Simulation summary

LaRuSi3 [I4mm] by PBEsol => Wulff-averaged surface energy 1.56 J m-2, proportion of the equilibrium particle surface occupied by the dominant facet type 40 %, flatness of the minimum-surface-energy crystal shape 1, elongation of the crystal's equilibrium form 1.15, Wulff shape sphericity Ψ 0.96, 5 nm particle formation energy -0.555 eV/atom
Mo1 Ta1(0 1 0) [Cmmm] by r2SCAN+rVV10 => electron work function 4.86 eV
bcc molybdenum(1 1 0) by RPBE => E$_{ads}$(H) from RPBE -0.61 eV, E$_{ads}$(S) from RPBE -2.673 eV, RPBE adsorption energy difference E$_{ads}$(H) − E$_{ads}$(S) 2.07 eV
Hf1 Pt1 Zn1 [Cmcm] by PBEsol => enthalpy of formation -0.83 eV/atom
Ag2 S3 Si1(0 0 1) [P2$_{1}$/c] by r²SCAN => IP 5.72 eV
RbYO2 [R-3m] by an estimate of Ce³⁺'s light (PBEsol ΔSCF and a learned potential's force constants, scaled to measurement) => estimated Ce³⁺ 5d→4f emission energy 2.05 eV
Ge5Te6 [R-3m] by r2SCAN+D4 => magnetic moment 0.00 μB per atom
Eu3 In1 O1 [Pm-3m] by r2SCAN+rVV10 (remark: the magnetic order is undecided) => largest atom-resolved magnetic moment 6.66 μ_B, magnetization 2.00 T, magnitude of the spin polarization at the Fermi level 37 %, ferromagnetic stabilization energy relative to the lowest competing magnetic order 1 meV per magnetic atom
Hf1 Nb4 Sb4 [I4/m] by PBEsol => ρ 9.07 g/cm3, energy relative to competing phases 49 meV/atom, N(E$_{F}$) 0.43 per eV per atom
Ca3 O8 Ta2 [I4$_{1}$/a], interstitial Be (Be$_{\mathrm{i}}$) by the study of a defect (r2SCAN, against HSE06's band edges) => defect formation enthalpy at mid-gap E$_{F}$ under the growth conditions most favourable to the defect -0.96 eV, formation energy of the interstitial with the Fermi level at midgap, referenced to the pure element -2.30 eV
O28 Sb1 Sc8 Si7 [Cm] by r2SCAN0 => ρ 3.68 g/cm3, energy relative to competing phases 64 meV/atom
cubic PbTiO3 [Pm-3m] by r2SCAN+rVV10 => ρ 8.32 g/cm3, energy relative to competing phases 18 meV/atom, cohesive energy per atom 5.88 eV/atom [lab value: PbTiO3 (macedonite, tetragonal, P4mm): density = 7.82 g/cm³ (natural mineral)]
Ir1 O6 Pb2 [P4$_{2}$/mnm] by r²SCAN => enthalpy of formation -0.94 eV/atom
Ba3 O9 Ti1 W1 Zn1 [P3m1] by HSE06 => electronic dielectric constant 4.42, lowest optical phonon frequency at Γ 91 cm^-1, highest Γ-point phonon frequency including LO–TO splitting 826 cm^-1
calcium tetraboride (CaB$_{4}$) [P4/mbm] by LDA => computed energy gap 0.00 eV
magnesite (magnesium carbonate) [R-3c] by G0W0@r2SCAN => computed QP gap at the G0W0 level 9.16 eV
Ge1 Si1 Ti2 [P2$_{1}$/m], interstitial N (N$_{\mathrm{i}}$) by r²SCAN => interstitial nitrogen binding energy -0.32 eV, excess volume of the cell with one added N atom over the pristine cell 6.7 Å3, ΔM$_{tot}$ of the cell on adding one N atom 0.00 μ_B
Ag1 Al1 Sc2 [P4/mmm] by r2SCAN+rVV10 => computed energy gap 0.00 eV
Al3 Ca3 O14 Sb1 Si2 [P321], interstitial Zn (Zn$_{\mathrm{i}}$) by the study of a defect (r2SCAN, against HSE06's band edges) => defect formation enthalpy at mid-gap E$_{F}$ under the growth conditions most favourable to the defect 2.79 eV, formation energy of the interstitial with the Fermi level at midgap, referenced to the pure element 1.54 eV
Ag1 Cs1 Te3 Zr1(0 1 1) [P2$_{1}$/m] by r2SCAN+rVV10 => surface energy 0.43 J m-2
tetragonal spinel LiZnNbO4 [P4322] by HSE06 => computed minimum vertical gap between the valence and conduction bands 4.75 eV
CuSb [P63/mmc] by PBEsol => atomic volume 18.8 Å^3/atom
B1 Be3 Nb3 [Fd-3m] by r²SCAN => magnetic moment 0.00 μB per atom
CaC2-type barium dioxide by an estimate of Ce³⁺'s light (PBEsol ΔSCF and a learned potential's force constants, scaled to measurement) => estimated Ce³⁺ 5d→4f emission energy 2.73 eV